## rhodochrosite (MnCO3) (R-3c)
vdW-DF2 results
theoretical band gap: 2.27 eV

## orthorhombic potassium niobium sulfide (K4Nb2S11) (No. 29)
r²SCANh results
theoretical band gap: 2.27 eV

## rhombohedral B6O (No. 166)
RPBE results
theoretical band gap: 1.82 eV

## CuCd(SeO3)2 (P21/c)
B3LYP results
theoretical band gap: 3.88 eV

## molybdite (MoO3), geometry from r2SCAN plus rVV10 nonlocal correlation
evGW0 results
theoretical band gap: 3.87 eV
expt.: band gap = 3.2 eV (orthorhombic alpha-MoO3)

## B1 CaTe, geometry from r2SCAN plus rVV10 nonlocal correlation
HSE06 results
theoretical band gap: 2.28 eV
expt.: optical gap = 4.1 eV

## rhombohedral indium fluoride (InF3) (No. 167)
HSE06 results
theoretical band gap: 6.32 eV
expt.: band gap = 8.2 eV

## monoclinic Na2CdGe2Se6 (No. 9)
LDA results
theoretical band gap: 1.34 eV

## Er2CdS4 (Fd-3m), on the r2SCAN structure
PBE0 results
remark: 4f levels left out
theoretical band gap: 2.78 eV
expt.: optical gap = 1.8 eV (spinel, approximate, optical absorption)

## tetragonal intermetallic RuIn3 (No. 136)
B3LYP results
theoretical band gap: 1.02 eV

## stannite Cu2ZnGeSe4 (No. 121), geometry: r2SCAN
HSE06 results
theoretical band gap: 0.81 eV
expt.: Cu2ZnGeSe4 (tetragonal): band gap = 1.63 eV

## ZnSb2O6 (P42/mnm)
revPBE+D3 results
theoretical band gap: 0.82 eV
expt.: band gap = 3.31 eV (single crystal, 295 K, UV-vis absorption edge)

## chalcopyrite AgGaSe2 (No. 122)
HSEsol results
theoretical band gap: 1.35 eV
expt.: band gap = 1.83 eV

## orthorhombic iron oxide (Fe4O5) (No. 63)
BEEF-vdW results
theoretical band gap: 0.00 eV

## trigonal Cs3Sb2Cl9 (No. 150), geometry from r2SCAN plus rVV10 nonlocal correlation
HSE06 with spin-orbit coupling results
theoretical band gap: 2.63 eV
expt.: optical gap = 2.96 eV (powder, diffuse reflectance)

## orthorhombic KIn(TeO3)2 (No. 62), geometry: r2SCAN
r²SCAN0 results
theoretical band gap: 5.06 eV

## cotunnite (PbCl2) (No. 62), geometry from r2SCAN plus rVV10 nonlocal correlation
CAM-B3LYP results
theoretical band gap: 7.60 eV
expt.: band gap = 4.88 eV (orthorhombic, 298 K)

## tetragonal CsAuBr3 perovskite
r²SCANh results
theoretical band gap: 1.23 eV
expt.: band gap = 1.6 eV (optical measurement)

## BiTeCl (P63mc)
HSE06+D3 results
theoretical band gap: 1.71 eV
expt.: band gap = 0.7 eV (polar hexagonal layered, optical spectroscopy)

## monoclinic Rb3Ta2AsS11 (No. 9)
PBE0 results
theoretical band gap: 3.58 eV
expt.: optical gap = 2.21 eV (powder, electronic absorption spectroscopy)

## Bi2Hg3S2Cl8 (C2/m), on the r2SCAN+rVV10 structure
G₀W₀@r²SCAN, plus r²SCAN's shift by spin-orbit coupling results
theoretical band gap: 4.04 eV
expt.: band gap = 3.26 eV (optical measurement)

## defect chalcopyrite ZnIn2Te4, geometry from r2SCAN plus rVV10 nonlocal correlation
DD-RSH-CAM with spin-orbit coupling results
theoretical band gap: 1.67 eV
expt.: band gap = 1.4 eV (indirect, photoconductivity)

## monoclinic rubidium lead chloride (RbPb2Cl5) (No. 14), geometry from r2SCAN plus rVV10 nonlocal correlation
G₀W₀@r²SCAN results
theoretical band gap: 5.63 eV
expt.: band gap = 4.83 eV (monoclinic)

## tetragonal BaCuTeF (No. 129), geometry: r2SCAN
LC-ωPBE results
theoretical band gap: 6.23 eV
expt.: band gap = 2.3 eV

## scheelite-type CaMoO4
PBE results
theoretical band gap: 3.38 eV
expt.: band gap = 4.76 eV (single crystal, optical absorption edge)

## monoclinic Li2MoO3(TeO3) (No. 14), geometry: r2SCAN
r²SCAN0 results
theoretical band gap: 5.22 eV

## cubic BaZrO3, geometry: r2SCAN
G₀W₀@r²SCAN results
theoretical band gap: 5.16 eV
expt.: band gap = 5.33 eV (cubic perovskite)

## Zn2GeO4 (R-3)
r²SCAN results
theoretical band gap: 2.73 eV
expt.: band gap = 4.9 eV (300 K)

## monoclinic calcium vanadium oxide (CaV2O6) (No. 12)
HSE06+D3 results
theoretical band gap: 4.61 eV

## ferroelectric Sn2P2S6, geometry: r2SCAN
LAK results
remark: it relaxed far from the starting structure
theoretical band gap: 2.59 eV

## monoclinic lead copper oxide (PbCu2O2) (No. 15), geometry: r2SCAN
PBE0 results
theoretical band gap: 2.27 eV
expt.: band gap = 1.7 eV (powder, optical measurement)

## spinel Ge3N4, geometry: r2SCAN
HSE06 with spin-orbit coupling results
theoretical band gap: 3.42 eV